Computed values

MnFePd6 (Fm-3m), -1.5% biaxial strain in the (001) plane / PBEsol / net magnetic moment μ: 1.1 Bohr magnetons per atom
ordered Ga₀.₅Al₀.₅P (P3m1, trigonal), +1% uniaxial strain along [0001] / PBE+D3(BJ) / orientationally averaged effective hole mass (harmonic average): 0.321 m0 / E_strain: 1.026 meV per atom / uniaxial stress (+ tensile, − compressive): 1.669 GPa
MgB₂H₈ (P4₂nm, tetragonal), -0.5% biaxial strain in the (100) plane / LDA / calculated min. direct gap: 5.234 eV
Sn₄Ge₃Si₅ (Cm, monoclinic), at 8 GPa / PBEsol / a-axis length: 9.729 angstrom / b lattice parameter: 4.041 angstrom / lattice parameter c: 15.38 angstrom / density: 4.823 g/cm^3 / ⟨d_NN⟩: 2.388 angstrom / shortest Si–neighbor distance in the first coordination shell: 2.327 angstrom
ordered Sr₀.₅Ca₀.₅NbO₃ (P4/mmm, tetragonal) / MACE-MPA-0 (machine-learned potential) / volume: 13 Å³/atom
NbLaBa₂O₆ (C2/m, monoclinic), +1.5% biaxial strain in the (010) plane, other dimensions held / r²SCAN / E_strain: 6.175 meV per atom / avg. in-plane stress (+ = tension): 4.271 GPa
Sc₃BN₄ (P2₁/m, monoclinic) / r²SCAN / density: 3.647 g/cm^3 / ⟨d_NN⟩: 1.882 angstrom / a-axis length: 5.733 angstrom / b lattice parameter: 2.996 angstrom / lattice parameter c: 11.00 angstrom / conventional unit-cell parameter β: 103.7 deg
IrHfCaSrO₆ (I-4, tetragonal), +2.25% uniaxial strain along [100] / MACE-MPA-0 (machine-learned potential) / volume: 13 Å³/atom
ordered Mg₀.₂₅Zn₀.₇₅Te (I-42m, tetragonal) / PBEsol / a-axis length: 6.166 angstrom / lattice parameter c: 12.31 angstrom / density: 5.184 g/cm^3 / ⟨d_NN⟩: 2.649 angstrom / shortest Te–neighbor distance in the first coordination shell: 2.629 angstrom / largest Te–ligand distance in the first coordination shell: 2.768 angstrom
ordered LiNb₀.₅Ta₀.₅O₃ (R3, rhombohedral) / PBE / formation energy from the elements: -2.6 eV per atom
TiWSi4 (Cmmm) / r2SCAN+rVV10 / electronic density of states near the Fermi level (within about 0.2 eV): 0.344 states/eV per atom
CoCl₂ (P-3m1, trigonal) / LDA+U / volume: 19 Å³/atom [observed: CoCl2 (R-3m): volume = 21.09 Å³/atom (diffraction)]
MgBr₂, two-dimensional crystal / HSE06@PBE / calculated band gap: 6.1 eV
GaIn₂As₃ (P3m1, trigonal) / PBE / lowest Γ-point phonon frequency excluding acoustic modes (imaginary reported as negative): 36.85 cm^-1
Al₃SbAs₂ (Imm2, orthorhombic) / PET-OMat-S (machine-learned potential) / formation energy from the elements: -0.4 eV per atom
ReCl₆ (R-3, rhombohedral), at 2 GPa / LDA / net magnetic moment μ: 0.0 Bohr magnetons per atom
Bi₂Ag₃ (P-3m1, trigonal) / PET-OMAD-S (machine-learned potential) / isotropic shear modulus μ (Hill approximation): 7.12 GPa / isotropic Young's modulus in the Voigt–Reuss–Hill (VRH) scheme: 20.68 GPa / single-crystal elastic constant C11: 87.28 GPa / single-crystal elastic constant C12: 72.10 GPa / single-crystal elastic constant C13: 56.60 GPa / single-crystal elastic constant C33: 95.54 GPa
Zn3PAs (Cmme), at 4 GPa / PBEsol / volume: 18 Å³/atom
ordered Cd₀.₅Zn₀.₅WO₄ (P2, monoclinic), +0.8% biaxial strain in the (100) plane / PBEsol / a-axis length: 4.786 angstrom / b lattice parameter: 5.873 angstrom / lattice parameter c: 5.026 angstrom / density: 7.917 g/cm^3 / ⟨d_NN⟩: 1.887 angstrom / shortest Cd–neighbor distance in the first coordination shell: 2.192 angstrom
TiZr₄HfN₆ (Cm, monoclinic), -3.6% biaxial strain in the (100) plane / optB88-vdW / electronic density of states near the Fermi level (within about 0.4 eV): 0.299 states/eV per atom
Nb2SSe3 (P-6m2), +0.5% biaxial strain in the (0001) plane / LDA (remark: doubtful) / electronic density of states near the Fermi level (within about 0.4 eV): 0.720 states/eV per atom
Ga₂InP₃ (I-4m2, tetragonal), +2.25% shear strain between [100] and [001] / PBEsol / ⟨d_NN⟩: 2.387 angstrom / shortest Ga–neighbor distance in the first coordination shell: 2.358 angstrom / largest Ga–ligand distance in the first coordination shell: 2.387 angstrom
CoIr₃ (Cmmm, orthorhombic), +1.5% biaxial strain in the (001) plane / PBEsol / volume: 14 Å³/atom
Ta₂ScYO₈ (C2, monoclinic), +1.5% biaxial strain in the (001) plane / PBE / a-axis length: 6.996 angstrom / b lattice parameter: 11.05 angstrom / lattice parameter c: 5.017 angstrom / density: 7.132 g/cm^3 / ⟨d_NN⟩: 1.968 angstrom / shortest O–neighbor distance in the first coordination shell: 1.890 angstrom